PBE run on GeHf₂O₈Si (No. 82) finished: average volume per atom = 10 Å³ per atom
r2SCAN run on Ge4Bi3SbTe10 (Pm) (remark: doubtful: the k-mesh, or the interpolation on it, may be too coarse) finished: average volume per atom = 33 Å³ per atom
LDA run on chalcopyrite-type CuInTe₂ finished: average volume per atom = 28 Å³ per atom; vs observed: volume 29.33 Å³/atom (diffraction)
r2SCAN run on LiBiI4 (Imma) finished: average volume per atom = 39 Å³ per atom
PBEsol run on CdMg₈O₁₀Zn (No. 12) finished: average volume per atom = 10 Å³ per atom
PBEsol run on CdPbTe₂ (No. 166) finished: average volume per atom = 30 Å³ per atom
PBE run on Pd₃Zn (No. 194) finished: average volume per atom = 15 Å³ per atom
PBEsol run on Sn2GeSiO8 (C2/m) finished: average volume per atom = 11 Å³ per atom